DFT results

| formula | space group | system | theory | remark | result | expt. |
|---|---|---|---|---|---|---|
| Sc₃Se | Cmcm | (001) surface plane, 8.5 Å film | DFT (PBEsol) | - | mean density of states in a window of roughly ±0.2 eV centred on EF 1.255 states/eV per atom | - |
| La₃Cu | Pnma | (100) surface plane, 10.5 Å film | DFT (PBEsol) | - | mean density of states in a window of roughly ±0.2 eV centred on EF 1.345 states/eV per atom | - |
| TiIr₄Al₅ | P4/mmm | - | rev-vdW-DF2 | - | mean density of states in a window of roughly ±0.2 eV centred on EF 0.269 states/eV per atom | - |
| MgLaCu₂Al | I4̄m2 | (100) surface plane, 6.2 Å film | r²SCAN+SOC | doubtful | mean density of states in a window of roughly ±0.2 eV centred on EF 0.865 states/eV per atom | - |
| CaLaNiCu | Amm2 | (110) surface, 7.1 Å film | r2SCAN meta-GGA | - | mean density of states in a window of roughly ±0.2 eV centred on EF 0.638 states/eV per atom | - |
| SrCu₂As₂ | P4/nmm | (100) surface plane, 10.6 Å film | r2SCAN meta-GGA | - | mean density of states in a window of roughly ±0.2 eV centred on EF 0.321 states/eV per atom | - |
| MgScHfFe | P4mm | (110) surface plane, 4.3 Å film | HSE06 hybrid DFT | - | mean density of states in a window of roughly ±0.2 eV centred on EF 0.693 states/eV per atom | - |
| MoCo₃Al₂ | P4/mmm | - | r2SCAN meta-GGA | - | mean density of states in a window of roughly ±0.2 eV centred on EF 0.415 states/eV per atom | - |
| Ta₆Ru₅Rh | C2/m | (100) surface plane, 6.2 Å film | r2SCAN meta-GGA | - | mean density of states in a window of roughly ±0.2 eV centred on EF 0.861 states/eV per atom | - |
| Ca3Ir2B | C2/c | (100) surface, 13.4 Å film | DFT (PBEsol) | - | mean density of states in a window of roughly ±0.2 eV centred on EF 0.472 states/eV per atom | - |
| Mg₂YAu₂ | I4/mmm | (100) surface plane, 6.1 Å film | HSE06 hybrid DFT | - | mean density of states in a window of roughly ±0.2 eV centred on EF 0.525 states/eV per atom | - |
| Pt₄Au₅ | I4/mmm | - | HSE06 hybrid DFT | - | mean density of states in a window of roughly ±0.2 eV centred on EF 0.499 states/eV per atom | - |
| Sr₂CuO₂ClI | I4mm | (100) surface plane, 9.9 Å film | DFT (PBEsol) | - | mean density of states in a window of roughly ±0.2 eV centred on EF 0.356 states/eV per atom | - |
| V₃W₅ | P4/mmm | (110) surface plane, 10.9 Å film | GAM | - | mean density of states in a window of roughly ±0.2 eV centred on EF 0.725 states/eV per atom | - |
| Pt₃AuSb₈ | R3̄ | (0001) surface plane, 11.3 Å film | DFT (PBEsol) | - | mean density of states in a window of roughly ±0.2 eV centred on EF 0.459 states/eV per atom | - |
| In₈Al | I4/mmm | (100) surface plane, 5.1 Å film | HSE06 hybrid DFT | - | mean density of states in a window of roughly ±0.2 eV centred on EF 0.504 states/eV per atom | - |
| NbMo₂ | I4/mmm | (110) surface plane, 13.4 Å film | BLYP | - | mean density of states in a window of roughly ±0.2 eV centred on EF 0.676 states/eV per atom | - |
| rock salt NpSe | - | - | r2SCAN meta-GGA | - | mean density of states in a window of roughly ±0.2 eV centred on EF 1.882 states/eV per atom; ⟨vF⟩ 1.673 10⁵ m/s; degree of spin polarisation around EF 70.75 %; largest single-site spin moment (m_max) 3.902 μB | ordered moment 1.3 μB (for Np) |
| Hf₃S₂SeTe₃ | P31m | - | TM | - | mean density of states in a window of roughly ±0.2 eV centred on EF 0.160 states/eV per atom | - |
| phi-AgIn₂ | - | - | HSE06 hybrid DFT | - | mean density of states in a window of roughly ±0.2 eV centred on EF 0.361 states/eV per atom | - |
| Nb5Cr4Fe | P4/mmm | (110) surface, 4.3 Å film | r²SCAN+rVV10 | - | mean density of states in a window of roughly ±0.2 eV centred on EF 0.823 states/eV per atom; degree of spin polarisation around EF -16.55 %; largest single-site spin moment (m_max) 2.565 μB | - |
| TiRh₈ | I4/mmm | (110) surface plane, 5.7 Å film | DFT (PBEsol) | - | mean density of states in a window of roughly ±0.2 eV centred on EF 1.454 states/eV per atom | - |
| YbPb₃ | - | (111) slab, about 8 Å thick, with In for the outermost Pb | r2SCAN meta-GGA | doubtful: the average over energy may be far from the value at the Fermi level itself, and can even change the other way | mean density of states in a window of roughly ±0.2 eV centred on EF 1.189 states/eV per atom | - |
| RhNi3 | Pm-3m | (111) surface, 6.2 Å film | vdW-DF-cx | - | mean density of states in a window of roughly ±0.2 eV centred on EF 1.697 states/eV per atom; degree of spin polarisation around EF -56.13 %; largest single-site spin moment (m_max) 0.836 μB | - |